Simulation summary

| compound | symmetry | system | theory | remark | calculated smallest direct gap [eV] | expt. |
|---|---|---|---|---|---|---|
| Li16TaNbP8O | R3 | (0001) in-plane biaxial strain of +0.5% | HSE06@PBE | - | 2.600 | - |
| Te3MoO12 | R-3 | +1% biaxial strain in the (0001) plane, other dimensions held | HSE06@PBE | - | 3.015 | - |
| SnSi2C3 | Cmc21 | - | GW (G0W0@PBE) | - | 3.224 | - |
| ordered In0.375Ga0.625P | P3m1 | - | HSE06@PBE | - | 1.339 | - |
| Sc3Si6N11 | P4bm | - | PBE+rVV10L | - | 2.547 | - |
| Sc2InGaO6 | Cm | - | HSE06 | - | 4.735 | - |
| cubic perovskite lead metastannate | - | keeping the CaSnO3 lattice | PBEsol | doubtful | 2.948 | unstrained PbSnO3 (Fd-3m): band gap = 2.8 eV (powder, UV-vis diffuse reflectance) |
| ordered Hg0.5Cd0.5Cl2 | - | 2D slab | PBE | - | 2.817 | - |
| PbSrTi2O6 | P4mm | - | r2SCAN0 | - | 4.821 | - |
| ordered In0.25Ga0.375Al0.375N | Pm | (100) biaxial strain, ε∥ = +1%, ε⊥ = 0 | LDA | - | 1.533 | - |
| As4P3Br3 | - | 2D slab, uniaxial ε = +2.4% along the shortest lattice translation | HSE06@PBE | - | 1.397 | - |
| SrBiO2F | - | 2D slab | LAK | - | 1.913 | - |
| gallium(II) sulfide | P63mc | - | HSE06@PBE | - | 2.510 | GaS (P63/mmc): smallest direct gap = 3.05 eV |
| zirconium diselenide | P42/nmc | - | optB88-vdW | - | 0.565 | ZrSe2 (P-3m1): smallest direct gap = 1.61 eV |
| ordered WS0.75Se1.25 | P3m1 | P3m1 chemical order, 30% hetero-pairs | PBE | - | 1.276 | - |
| Na2MgSe2 | Ibam | ε_[001] = +1.2%, uniaxial | PBE0 | - | 3.783 | - |